Computed values

crystal	space group	case	method	remark	result	measured
Pb2SnMgSe4	Pm	-	PBE0	-	theoretical electronic band gap 2.14 eV	-
Mg2Pt4Pd2B	I4/mmm	-	DFT-PBEsol	-	ρ(300 K) 15.9 micro-ohm cm	-
ordered Ga0.8Al0.2Sb	I-4, tetragonal	-	PET-OMAD-S (machine-learned potential)	-	average volume per atom 28.6 Å³ per atom	-
SrPd	R-3m, rhombohedral	-	HISS+SOC	doubtful	mean Fermi velocity ⟨vF⟩ 3.941 10⁵ m/s	-
Au2Ni2SnSb	I4mm, tetragonal	-	DFT-PBEsol	-	average volume per atom 17.2 Å³ per atom	-
KNaPb2Br6	R3	+2.4% uniaxial strain along [1-100]	DFT-PBEsol	-	average volume per atom 35.3 Å³ per atom	-
MgAlGaSnAs4	I-4, tetragonal	-	PBE0	-	average volume per atom 25.1 Å³ per atom	-
double perovskite NaLa2TaO6	-	biaxial ε∥ = -2.4%, (010) plane	CHGNet 0.3.0 (machine-learned potential)	-	average volume per atom 13.9 Å³ per atom	-
Ga2AlP2As	I-4m2, tetragonal	under 4 GPa pressure	TASK	-	theoretical minimum direct band gap 2.369 eV	-
Ni4MgSb	C2/m, monoclinic	-	DFT-HSE06	-	N(E) within ~0.2 eV of EF 0.409 states/eV per atom	-
aluminum orthovanadate	P2/c, monoclinic	-	DFT-r2SCAN	-	electron band mass 2.01 m_e	-
Au2CaSnSe2Te2	C2	-	DFT-r2SCAN	-	average nearest-neighbor distance ⟨dNN⟩ 2.566 Å; avg. NN distance at the Sn site (4 neighbors) 2.691 Å	-
Nb2Ru	P-3m1, trigonal	-	DFT-r2SCAN	-	unit cell dimension a 4.527 Å; cell length c 5.531 Å; theoretical density 9.707 g cm⁻³; average nearest-neighbor distance ⟨dNN⟩ 2.748 Å; distance from niobium to the closest atom in its first coordination shell 2.740 Å; maximum first-shell bond length around niobium 2.791 Å	-
MgTiNi2	Fm-3m, cubic	-	DFT-HSE06	-	ΔHf -0.25 eV per atom	-
ordered CaCdSi0.25Ge0.75	I4mm, tetragonal	-	DFT-HSE06	-	ΔHf -0.43 eV per atom	-
copper indium diselenide	P-4m2, tetragonal	-	DFT-PBEsol	-	average volume per atom 24.1 Å³ per atom	CuInSe2 (I-42d): volume = 24.26 Å³/atom (diffraction)
RbGeH2	C2	-	MACE-MPA-0 (machine-learned potential)	-	K0 11 GPa	-
ordered In0.5Ga0.25Al0.25P0.75Sb0.25	Cm, monoclinic	biaxial ε∥ = -1%, (001) plane	DFT-PBEsol	-	strain energy 1.494 meV/atom; average in-plane stress (σxx + σyy)/2 (tensile > 0) -0.978 GPa	-
BaAg2GeSSe3	P1, triclinic	-	GW (G₀W₀@r²SCAN)	-	theoretical electronic band gap 1.29 eV	-
ordered Hf0.5Zr0.5STe	P3m1, trigonal	-	rVV10	-	N(E) within ~0.2 eV of EF 0.217 states/eV per atom; VRH shear modulus G 15.39 GPa; Young's modulus E in the Hill approximation 39.71 GPa; single-crystal elastic constant C11 88.28 GPa; single-crystal elastic constant C12 21.99 GPa; single-crystal elastic constant C13 14.33 GPa	-
Zn4N2BrI	R-3m	-	PET-MAD-S 1.6 (machine-learned potential)	-	K0 96 GPa	-
Pb6SeSTe4	C2/m, monoclinic	-	PET-MAD-S 1.6 (machine-learned potential)	-	VRH shear modulus G 22.27 GPa; Young's modulus E in the Hill approximation 56.90 GPa; maximum zone-centre vibrational frequency of the computational cell 163.8 1/cm; enthalpy of mixing ΔH_mix from the P-3m1 end members Pb3SeTe2 and Pb3STe2 0.855 meV/atom; isotropic Poisson ratio (VRH) 0.277; longitudinal sound velocity vl (polycrystalline) 3.027 km s⁻¹	-
wolframite-type indium vanadate	P2/c, monoclinic	biaxial ε∥ = -3%, (001) plane	r²SCAN+rVV10	-	strain energy 19.11 meV/atom; average in-plane stress (σxx + σyy)/2 (tensile > 0) -9.699 GPa	-
LaAuZn2Ga	I4mm, tetragonal	-	DFT-r2SCAN	-	theoretical electronic band gap 0.00 eV	-